DFT results

With PET-OMAD-S (machine-learned potential), we obtain for ZrHfO$_{4}$ (space group P$\bar{4}$m2, #115) (at p = 3 GPa) (remark: without LO-TO splitting) a highest phonon wavenumber at q = 0 (without LO–TO splitting) of 653 1/cm. Calculations on Ta$_{2}$Cr$_{2}$CN$_{3}$ (space group C2/m, #12) with MACE-MPA-0 (machine-learned potential) (remark: without LO-TO splitting) yield a highest phonon wavenumber at q = 0 (without LO–TO splitting) of 623 1/cm. With r2SCAN+rVV10, we obtain for alpha-tin monoxide ((001) plane strained biaxially by +2%) (remark: without LO-TO splitting) a highest phonon wavenumber at q = 0 (without LO–TO splitting) of 444 1/cm. Calculations on CaZn$_{3}$O$_{4}$ (space group P3m1, #156) with GGA-PBEsol (remark: without LO-TO splitting) yield a highest phonon wavenumber at q = 0 (without LO–TO splitting) of 589 1/cm. In the lab, unstrained Sc2O3 (Ia-3) shows a highest zone-centre phonon of 669 cm⁻¹ (powder, Raman). With PET-OMat-S (machine-learned potential), we obtain for scandium oxide (space group R$\bar{3}$c, #167) (-3% strain along the [1$\bar{1}$00] axis, no transverse cell relaxation) (remark: without LO-TO splitting) a highest phonon wavenumber at q = 0 (without LO–TO splitting) of 651 1/cm. Calculations on GeSi2 (space group P-3m1) (+1.2% biaxial strain in the (0001) plane) with GGA-PBEsol (remark: without LO-TO splitting) yield a highest phonon wavenumber at q = 0 (without LO–TO splitting) of 485 1/cm. Calculations on 1T-niobium diselenide with GFN1-xTB (tight binding) (remark: without LO-TO splitting) yield a highest phonon wavenumber at q = 0 (without LO–TO splitting) of 274 1/cm. Calculations on InSc$_{2}$AlSe$_{6}$ (space group R3, #146) with MACE-MPA-0 (machine-learned potential) (remark: without LO-TO splitting) yield a highest phonon wavenumber at q = 0 (without LO–TO splitting) of 251 1/cm. In experiments on unstrained SnO2 (rutile, P42/mnm), the highest zone-centre phonon is 779.2 cm⁻¹ (powder, Raman). Calculations on rutile tin dioxide ((001) plane strained biaxially by -1%) with rigid-ion Morse (force field) (remark: without LO-TO splitting) yield a highest phonon wavenumber at q = 0 (without LO–TO splitting) of 881 1/cm. With GFN1-xTB (tight binding), we obtain for Al6P5As (space group P3m1) (remark: without LO-TO splitting) a highest phonon wavenumber at q = 0 (without LO–TO splitting) of 431 1/cm. With rVV10, we obtain for Sn5Ge3O8 (space group P4mm) (P4mm order with 50% unlike pairs) (remark: without LO-TO splitting) a highest phonon wavenumber at q = 0 (without LO–TO splitting) of 505 1/cm. With GGA-PBE, we obtain for InAlMgO$_{4}$ (space group R3m, #160) (remark: without LO-TO splitting) a highest phonon wavenumber at q = 0 (without LO–TO splitting) of 683 1/cm. With SevenNet-l3i5 (machine-learned potential), we obtain for hafnium germanate (space group P$\bar{4}$m2, #115) (remark: without LO-TO splitting) a highest phonon wavenumber at q = 0 (without LO–TO splitting) of 726 1/cm. Experiment gives unstrained SrO2 (I4/mmm) a highest zone-centre phonon of 865 cm⁻¹ (powder, Raman). Calculations on strontium peroxide (space group I4/mmm, #139) (using the SrN$_{2}$ cell parameters) with r²SCAN (remark: without LO-TO splitting) yield a highest phonon wavenumber at q = 0 (without LO–TO splitting) of 988 1/cm. As measured, unstrained Si (Fd-3m) has a highest zone-centre phonon of 520 cm⁻¹ (Raman scattering). Calculations on open-framework silicon (Si24) (space group Cmcm, #63) ((001) plane strained biaxially by -1.5%) with SCC-DFTB (tight binding) (remark: without LO-TO splitting) yield a highest phonon wavenumber at q = 0 (without LO–TO splitting) of 536 1/cm. With r²SCAN, we obtain for MoW$_{3}$ (space group Fm$\bar{3}$m, #225) (remark: without LO-TO splitting) a highest phonon wavenumber at q = 0 (without LO–TO splitting) of 223 1/cm.